Simulation summary

double perovskite Ba₂FeMoO₆, external pressure of 6 GPa / DFT (PBEsol) / DOS near EF (about ±0.2 eV) 0.188 states/eV per atom / spin polarization near the Fermi level -99.99 % / maximum local spin moment 3.660 Bohr magnetons; vs measured: Ba2FeMoO6 (Fm-3m): ordered moment 4.1 μB (for Fe, give or take 0.1, at 10 K, by neutron diffraction, on a powder)
β-SrSi2 (I41/amd), +1.5% biaxial strain in the (110) plane / DFT (PBE) / ε⊥ (normal to the (110) plane) -0.701 %
Ge1 Hg1 Ir4 Mn2 (R-3m, no. 166), biaxially strained by +1.5% in the (0001) plane / DFT (PBE) / volume per atom 15 A^3/atom
Ge1 O8 Si3 (C2, no. 5), biaxially strained by +1.5% in the (001) plane / HSE06@PBE / theoretical bandgap energy 6.4 eV
HfSn2GeO8 (Pmmm) / DFT (PBEsol) / B0 205 GPa
Co6 Ge6 Mg1 (P6/mmm, no. 191) / DFT (PBEsol) / volume per atom 13 A^3/atom; vs measured: volume 13.27 Å³/atom (diffraction)
B2 Os2 Th1 (Fddd, no. 70), biaxially strained by +0.5% in the (010) plane / SevenNet-l3i5 (machine-learned potential) / ΔE vs. the undeformed cell 0.739 meV/atom / half-trace of the in-plane stress tensor (compression negative) 1.524 GPa
Na1 O8 Ta3 (Pmmn, no. 59), ε_[010] = -2.4%, uniaxial / SCAN / theoretical bandgap energy 3.6 eV
Nb1 Ru4 Ti1 (F-43m, no. 216) / MACE-MPA-0 (machine-learned potential) / Voigt–Reuss–Hill shear modulus 46.27 GPa / modulus of elasticity (Hill average) 130.1 GPa / elastic constant C11 268.2 GPa / elastic constant C12 211.2 GPa / elastic constant C44 63.96 GPa / Hill-averaged Poisson ratio 0.406
Cu4 K1 Se3 (P4/mmm, no. 123) / DFT (r2SCAN) / volume per atom 19 A^3/atom
Al4 As3 P1 (P3m1, no. 156) / DFT-LDA / theoretical Eg^dir 1.565 eV
Ge1 Ni4 O8 Si1 (F-43m, no. 216), (001) in-plane biaxial strain of -4.5%, no out-of-plane cell relaxation / DFT-LDA / net magnetic moment μ 0.6 μB/atom
C4 S1 Se1 Te2 Tl8 (R3m, no. 160), biaxially strained by +1% in the (11-20) plane / DFT (r2SCAN) / volume per atom 26 A^3/atom
Co2 Ni1 Ru1 Si8 (P2/m, no. 10) / DFT (PBEsol) / lattice parameter a 6.647 angstrom / lattice parameter b 3.801 angstrom / c-axis lattice parameter 6.648 angstrom / density ρ 5.286 g cm⁻³ / mean nearest-neighbor separation 2.306 angstrom / ∠(a, c) of the conventional cell 110.0 °
C2 Cr1 Mo1 (P-3m1, no. 164) / PBE+SOC / DOS near EF (about ±0.2 eV) 0.446 states/eV per atom / ⟨vF⟩ 2.924 10⁵ m/s
F1 H2 Y1 (P4/mmm, no. 123) / revTPSS / theoretical Eg^dir 3.136 eV